{"formula": "TiNiSi", "sg": "P-62m", "xc": "DFT-PBEsol", "cell volume per atom [Å3/atom]": 12.8, "measured": "TiNiSi (Pnma): volume 13.19 Å³/atom (diffraction)"}
{"formula": "titania-II", "sg": "#60", "case": "biaxially strained by -1% in the (010) plane", "xc": "PET-MAD-S 1.6+D3(BJ) (machine-learned potential)", "cell volume per atom [Å3/atom]": 10.0, "measured": "unstrained TiO2 (P42/mnm): volume 10.39 Å³/atom (diffraction)"}